First-principles data

tetragonal O2 Sn1 (#137) | LDA (remark: without LO-TO splitting) | ω_max(Γ) 720 cm-1; vs measured: O2 Sn1 (rutile, P42/mnm): highest zone-centre phonon 779.5 cm⁻¹ (powder, 80 K, Raman spectroscopy)